PBEsol gives Pb3Hf2SnO9 [P4mm] a formation energy of -2.24 eV/atom. In the lab, AlO2Tl (R-3m) shows a volume of 14.90 Å³/atom (diffraction). RPBE gives AlO$_{2}$Tl [Fd$\bar{3}$m, #227] a volume of 17.1 Å³/atom.